Crystal, Space group, Case, experiment, Theory, V/N [Å3/atom]
Pb2SnTiO6, R3m, +0.8% uniaxial strain along [0001], -, PBE, 14
zincblende ZnS, "F-43m, no. 216", ε_biax = +0.5% in the (111) plane, unstrained ZnS (F-43m): volume 20.51 Å³/atom (diffraction), PET-OMat-S (machine-learned potential), 20
Pd1 Pt3 Si4 Ti4, "P-43m, no. 215", -, -, PBEsol, 17
RuCoNiGe6, C2/c, -, -, MACE-MPA-0 (machine-learned potential), 16
half-Heusler TiCoSb, -, -, -, PBE, 17
Cd4 O4 P1 Y1, "P4/mmm, no. 123", -, -, r2SCAN, 16
ZrGeO4, Cmmm, -, ZrGeO4 (I41/a): volume 10.41 Å³/atom (diffraction), PBEsol, 11
C1 K1 N1 Se1, "Pbcm, no. 57", -, -, PBEsol, 22